Computed values

compound; symmetry; system; expt.; functional; result
Zr2BN; Cmcm; -; -; r2SCAN, at 300 K with vibrations; r2SCAN volume at 300 K including vibrational effects 12.99 A^3/atom
tetragonal Mn3As2 (manganese arsenide); #137; -; Mn3As2 (C2/m): net moment = 0.198 μB/atom (in a field of 10 kOe, at a low temperature, by magnetometry, on a powder); r2SCAN+rVV10; magnetization M 0.00 μB per atom
Li3TlCl6; C2/m; -; -; r²SCAN; ε∞ 3.43
monoclinic K2Ge3O7; #15; -; -; DD-r2SCANH with spin-orbit coupling; difference between the lowest direct and fundamental band gaps (E_dir − Eg) in DD-r2SCANH 0.09 eV
full-Heusler PbPd2Lu; -; -; -; r²SCAN; V/N 19.4 A^3/atom
tetragonal MnSrSbF; #129; -; -; r²SCAN; magnetization M 0.00 μB per atom
Ni3Cd2S2; R-3m; -; -; r²SCAN; calculated band gap 0.00 eV
monoclinic SbO2F; #15; -; -; the Bethe-Salpeter equation (on r2SCAN's bands); "lowest singlet exciton binding energy from the Bethe–Salpeter equation 0.513 eV; energy separation from S1 to the first bright excitonic state 0.000 meV; total oscillator strength density of the lowest-lying bright exciton 0.24 per nm³; exciton singlet–triplet splitting 150.1 meV"
rhombohedral perovskite CsGeBr3; -; -; -; r2SCAN+rVV10; calculated band gap 1.16 eV
trigonal AlCaTeBr3; #156; -; -; r2SCAN+D3; heat of formation -1.52 eV/atom
cubic Th2AlBi intermetallic; #225; -; -; r²SCAN; heat of formation -0.23 eV/atom
ScZrCu2; P4/mmm; no spin; -; r²SCAN; "calculated density 6.39 g/cm³; E_coh 4.55 eV/atom; D(EF) 1.004 per eV per atom"